First-principles data

| crystal | space group | functional | volume [Å³/atom] | observed |
|---|---|---|---|---|
| InKOS | I2_12_12_1 | DFT (r2SCAN) | 23.3 | - |
| AgBi2S5SnTl | R3m | r2SCAN+rVV10 | 24.4 | - |
| Sc2TaB6 | P6/mmm | DFT (r2SCAN) | 9.6 | - |
| Cu4TiSe4 | P-43m | hybrid DFT (HSE06) | 20.2 | - |
| MoO6TiZn | R3 | r2SCANh | 11.9 | - |
| BeCd2ZnAs8 | C222 | r2SCAN+rVV10 | 22.0 | - |
| CCdPa2 | P6_3/mmc | DFT-PBEsol | 20.0 | - |
| SmRhSe3 | Pnma | DFT (r2SCAN) | 21.3 | - |
| BF7S | P2_1/m | r2SCAN+rVV10 | 13.8 | BF7S (Pnma): volume 13.77 Å³/atom (diffraction) |
| Dy2O7V2 | Fd-3m | r2SCAN+U | 11.3 | - |
| Rh2B | P42/mnm | hybrid DFT (HSE06) | 12.1 | - |
| BaF5NW | Cm | hybrid DFT (HSE06) | 15.7 | - |
| Li2Ni3O5 | C2/m | r2SCAN+U | 8.4 | - |
| YAl | Cmcm | DFT (r2SCAN) | 24.8 | - |
| AlCoMgO4 | P4_122 | r2SCAN+U | 9.4 | - |
| CuRe8Si5 | P4/mmm | DFT (r2SCAN) | 13.2 | - |